When orthorhombic Zn2BeSi3N6 in Pna2_1, No. 33 is calculated with HSE06 hybrid DFT, the theoretical minimum direct band gap is 5.65 eV, the D_calc is 4.42 g/cc and the energy above the convex hull of competing phases is 37 meV per atom.

When rhombohedral YSbCl6 in R-3, No. 148 is calculated with r2SCAN+rVV10, the volume is 27.1 Å^3/atom.

We ran r2SCAN meta-GGA on trigonal Zr4MoGe3 in P-31m, No. 162 and found that its volume is 18.8 Å^3/atom.

When cubic NaNd4Ga6Al6 in Im-3m, No. 229 is calculated with a learned potential, at 300 K with vibrations, on a structure that the potential relaxed and DFT didn't, the volume at 300 K from a machine-learned potential including vibrational effects is 20.82 Å^3/atom.

We ran HSE06 hybrid DFT on tetragonal LaMnBiO in P4/nmm, No. 129 and found that its magnetic moment per atom is 0.00 μB/atom.

When hexagonal CaBeGe in P6_3/mmc, No. 194 is calculated with r2SCAN meta-GGA, the formation energy is -0.51 eV atom⁻¹.

We ran r2SCAN meta-GGA on tetragonal Be6GeO8 in P-42m, No. 111 and found that its G-modulus is 126 GPa and its elastic modulus (E) is 310 GPa.

When the hexagonal ScMn6Si6(11-20) surface in P6/mmm, No. 191 is calculated with r2SCAN meta-GGA, the surface formation energy is 1.93 J/m².

When cubic perovskite strontium hafnium oxide is calculated with PBE0, the magnetic moment per atom is 0.00 μB/atom.

When trigonal PdGe2O6 in P-31m, No. 162 (temperature: 300) is calculated with Boltzmann equation in PET-MAD, on a structure that the potential relaxed and DFT didn't, the coherence (tunnelling) conductivity normalised to total κL at 300 K (BTE, MLIP force constants) is 1.13 %, the relative contribution of four-phonon processes to the scattering of heat-carrying modes at 300 K, from the Boltzmann transport equation with a machine-learned potential is 2.0 %, the MFP below which phonons contribute 50% of κ_lat at 300 K (ML potential, BTE) is 82.6 nm, the MLIP lattice thermal conductivity in the a direction at 300 K from the phonon BTE is 32.84 W/mK, the lattice thermal conductivity along the b axis at 300 K from the Boltzmann transport equation with a machine-learning potential is 32.84 W/mK and the c-axis κ_lat at 300 K from Boltzmann transport with a machine-learned force field is 34.02 W/mK.

We ran r2SCAN's bands fitted to HSE06's (with spin-orbit coupling) on Mg5Bi2Sb8 in I4122 (temperature: 900, bands: hse06, carriers: electrons, doping: 19) and found that its Eg used (HSE06+SOC) is 1.05 eV.

We ran r2SCAN meta-GGA on orthorhombic Cs2CuVTe3S in Pca2_1, No. 29 and found that its volume is 38.2 Å^3/atom.

When SnSe (Pnma) is measured, the band gap is 0.98 eV (orthorhombic layered, 80 K, optical absorption). We ran HSE06+D3 on orthorhombic stannous selenide in Pnma, No. 62 and found that its theoretical E_gap is 0.82 eV.

We ran r2SCAN meta-GGA on tetragonal Li3Mg2Si5 in P4/mmm, No. 123 and found that its magnetic moment per atom is 0.00 μB/atom.

We ran r2SCAN meta-GGA on the cubic LaNiSb(100) surface in F-43m, No. 216 (no spin) and found that its surface formation energy is 0.85 J/m².

When tetragonal KIn2O3 in I4/mmm, No. 139 is calculated with HSE06 hybrid DFT, the theoretical minimum direct band gap is 2.34 eV and the theoretical Eg (with SOC) is 2.32 eV.

When orthorhombic YAu in Cmcm, No. 63 is calculated with r2SCAN meta-GGA, the theoretical E_gap is 0.00 eV.

We ran r2SCAN+rVV10 on hexagonal RbAg2 in P6/mmm, No. 191 and found that its theoretical E_gap is 0.00 eV.

We ran DFT (PBEsol) on the (110) surface of Fe6Be3Ga2Si5 in P4/mmm and found that its E_vac − EF is 4.77 eV.

When NaCu3S2 in R-3m is calculated with r2SCAN meta-GGA, the optical dielectric constant calculated with r2SCAN is 6.74.

We ran r2SCAN+U, at 300 K with vibrations on tetragonal TiTaO4 in P-42_1m, No. 113 and found that its finite-temperature volume V at 300 K (r²SCAN+U, vibrations included) is 11.48 Å^3/atom.

When hexagonal Ta3VB8 in P6/mmm, No. 191 is calculated with r2SCAN meta-GGA, the D_calc is 10.72 g/cc, the energy above the convex hull of competing phases is 54 meV per atom, the E_coh per atom is 7.21 eV atom⁻¹ and the density of states at the Fermi energy is 0.34 per eV per atom.

When Au2SbAsTe2 in Cc (temperature: 600, bands: hse06, carriers: holes, doping: 19) is calculated with strained cells' levels (r2SCAN, without spin-orbit coupling), the hole deformation potential is 2.2 eV.

We ran r2SCAN meta-GGA on tetragonal Sr2CaLaIr in P4/mmm, No. 123 and found that its energy width of the hyperbolic regime is 0.00 eV, its C*ab is 8, its CIELAB L* is 79, its CIELAB red–green component is 1, its CIE b* is 8 and its minimum ħω_p over polarizations is 2.66 eV.